Calculated properties

| Formula | Space group | System | Functional | Remark | Volume [Å³/atom] | expt. |
|---|---|---|---|---|---|---|
| ZrCoP2 | P4/nmm | - | SevenNet-0 (machine-learned potential) | - | 14.5 | - |
| TiSe | P63/mmc | - | rev-vdW-DF2 | - | 17.0 | volume 17.06 Å³/atom (diffraction) |
| B2NP | P-3m1 | - | PET-OMat-S (machine-learned potential) | - | 7.8 | - |
| Zr2Ti3N5 | C2/m | -1.5% biaxial strain in the (001) plane | PET-OMAD-S (machine-learned potential) | - | 10.1 | - |
| Ge3Si5 | P3m1 | -1% biaxial strain in the (0001) plane | Tersoff (force field) | - | 20.6 | - |
| Ga2In2SSe3 | P3m1 | (0001)-plane biaxial strain: -1.2% | PBE+D3(BJ) | - | 25.7 | - |
| GaAl5P3As3 | P3m1 | +2% biaxial strain in the (0001) plane | DFT (LDA) | - | 21.7 | - |
| HgCdS2 | Cm | - | AM05 | - | 25.5 | - |
| perovskite yttrium orthochromite | - | (100)-plane biaxial strain: -1% | DFT-PBE | not the ground state | 11.0 | - |
| CrNbCN | P3m1 | - | DFT-PBEsol | - | 9.5 | - |
| BeCdSeTe | P3m1 | - | PET-OMat-S (machine-learned potential) | - | 26.2 | - |
| In2Te3 | P3m1 | - | DFT (LDA) | - | 35.7 | In2Te3 (F-43m): volume 35.18 Å³/atom (diffraction) |